At the r2SCAN+rVV10 level, ZnSi3P4 in P2/m shows a heat of formation of -0.2 eV/atom.
According to r²SCAN, tetragonal GaIn3N4 in I-42m has a calculated minimum direct band gap of 0.26 eV.
At the the Hubbard-I limit (on PBEsol, with multiplets scaled to measurement) level, DyAs in Fm-3m shows a f-ion valence in the Hubbard-I approximation of 3 and an energy to transfer an electron from the valence band to the f shell (Hubbard-I) of 3.2 eV.
At the perturbation theory (r2SCAN) level, rhombohedral SnGeTe2 in R3m (temperature: 600, bands: hse06, carriers: holes, doping: 19) shows an electronic dielectric constant supplied to AMSET of 40.0.
At the HSE06 level, orthorhombic RhZrSb in Pnma shows a calculated E_gap of 0.0 eV.
According to r2SCAN+rVV10, rhombohedral MnMgBr6 in R-3 has a density of 4.54 g cm⁻³, an E_hull (compound itself excluded from the hull) of 111 meV/atom and a cohesive energy of 2.77 eV/atom.
According to r2SCAN+rVV10, monoclinic BiSbCl2 in C2/m has a heat of formation of -0.8 eV/atom.
At the HSE06 level, tetragonal HgRb2S2 in I4/mmm shows a calculated E_gap of 3.1 eV.